Compound, Space group, System, Method, Remark, Result, experimental value
SnNa2SeTe, P21/m, -, HSE, doubtful, threshold energy for strong absorption (10 per micrometer) 1.750 eV; R(589 nm) 34.73 %, -
SnHfS3Se, Cm, "ε_[010] = -2.4%, uniaxial", r2SCAN+D3(BJ), -, distance from Se to its farthest first-shell neighbor 2.675 Å; ⟨ε⊥⟩ 0.550 %, -
Ca4Pd4AlCd intermetallic, Pmmm, -, PET-OMat-S (machine-learned potential), -, G_VRH 22.37 GPa; modulus of elasticity (Hill average) 59.54 GPa; Poisson's ratio (Voigt–Reuss–Hill average) 0.331; longitudinal wave velocity of the polycrystalline aggregate 4.089 km s⁻¹; polycrystalline shear wave velocity 2.056 km s⁻¹; Debye temperature from elastic constants 242.2 K, -
strontium niobium selenide (SrNbSe3), Pm-3m, -, BLYP, -, atomic volume 28.0 Å³ per atom, -
HfCa2GeO6, I4/m, -, GW (G0W0@PBEsol), -, threshold energy for strong absorption (10 per micrometer) 7.574 eV; R(589 nm) 9.658 %; index of refraction at 589 nm 1.902; extinction coefficient κ (λ = 589 nm) 0.000; index of refraction at 193 nm 2.260; extinction coefficient κ (λ = 193 nm) 0.000, -
titanium manganese antimonide (TiMnSb), P4/nmm, -, PBEsol+DMFT, -, largest paramagnetic-state d-shell local moment at long times 0.300 Bohr magnetons; largest unscreened (instantaneous) d-shell local moment 1.969 Bohr magnetons; effective mass enhancement 1.370, -
CrCu2Pd intermetallic, Fm-3m, -, GGA-PBEsol, not the ground state, max. atomic spin moment ms 3.310 Bohr magnetons, -
CuAu-type PtNi, -, "+2.4% biaxial strain in (100), no Poisson relaxation", DFT-LDA, -, DOS within ~0.2 eV of EF 1.815 states/eV per atom; average vF 2.832 10⁵ m/s; near-EF spin polarization -27.47 %; max. atomic spin moment ms 0.527 Bohr magnetons; energy relative to the unstrained structure 24.15 meV per atom; mean in-plane stress (negative in compression) 11.71 GPa, "unstrained Ni0.5Pt0.5 (alloy, Fm-3m): ordered moment = 0.28 μB (for Ni, magnetic diffuse neutron scattering)"
Ba4AsTe2Br, I4/mmm, -, PET-OMAD-S+D3(BJ) (machine-learned potential), without LO-TO splitting, top zone-centre optical mode 144 cm⁻¹, -
strontium iridium platinum silicide (Sr2IrPtSi2), P-4m2, shear strain of +1.8% between the [100] and [001] directions, HSE, -, calculated E_gap 0.00 eV, -
Ni2PtPdTi4Si4, Pm, cell parameters taken from Hf4PdPtNi2Si4, HSE, -, calculated E_gap 0.91 eV, -
AlGa6P6As, R3m, external pressure of 2 GPa, HSE, -, calculated min. direct gap 2.361 eV, -